Calculated properties

PBE run on B27 TiSi, (010) surface, 3.6 Å thick film finished: E_vac − EF = 4.3 eV
vdW-DF run on InGa3Se2S2 (space group P3m1), Sb-for-Se substitution (Sb(Se)) (site 1 of 2), 1-in-8 replacement (remark: doubtful) finished: net μ_spin per cell = 0.297 μ_B, largest atomic spin magnetic moment = 0.050 μ_B
RPBE run on InGaAlAs3 (space group Imm2), (010) surface, 8.3 Å thick film finished: VBM depth below vacuum = 4.9 eV
AM05 run on corundum-type Ti2O3, (0001) surface, 4.7 Å thick film finished: E_vac − EF = 3.2 eV; vs experiment: Ti2O3 (R-3c): work function = 3.9 eV (single crystal, (10-12) face, UHV cleaved)
r2SCAN+rVV10 run on GeBiSbSe4 (space group R3m) (remark: doubtful) finished: electron effective mass m* = 0.18 m_e
LDA run on Nb2Se3 (space group P21/m), (010) surface, 5.2 Å thick film (remark: doubtful: it includes the strain energy of another functional's geometry) finished: γ_surf = 1.1 J m-2
PBEsol run on Pb2ZrTiO6 (space group Cm), neutral O vacancy (next to 2 Zr), 30-atom cell finished: mean radial displacement of the defect's first coordination shell (positive outward) = 0.101 Å, maximum host-atom displacement Δr_max = 0.360 Å
PBE run on ferroelectric LiTaO3, (11-20) surface, 5.1 Å thick film finished: conduction band minimum below the vacuum level = 2.4 eV
HSE06@PBE run on wurtzite InP (space group P63mc), (10-10) surface, 3.6 Å thick film finished: calculated direct band gap = 2.421 eV; vs experiment: InP (P63mc): band gap = 1.42 eV (nanostructure, 300 K, photoluminescence)
LDA run on ReSSe (space group P-3m1), sheet, 3 layers finished: average DOS within approximately ±0.2 eV of the Fermi level = 0.597 states/eV per atom
PBE+D3 run on Bi4AsSe4Br (space group C2/m) (remark: doubtful: it includes the strain energy of another functional's geometry) finished: formation energy per atom = -0.3 eV per atom
LDA run on TiGeSi (space group Imm2), (010) surface, 5.2 Å thick film finished: E_vac − EF = 4.5 eV
PBEsol run on InGa4Sb5 (space group R3m), (11-20) surface, 8.8 Å film finished: γ_surf = 0.5 J m-2
PBEsol run on Zn2GeSiN4 (space group Pc), neutral Si interstitial (Si(i)), periodic cell with 32 atoms finished: maximum host-atom displacement Δr_max = 1.689 Å
WC run on rhombohedral Sb (space group R-3m), (0001) surface, 14.7 Å thick film (remark: doubtful: it includes the strain energy of another functional's geometry) finished: γ_surf = 0.3 J m-2
PET-MAD-S 1.6 (machine-learned potential) run on KGeI3 (space group R3m) finished: average volume per atom = 44 Å^3/atom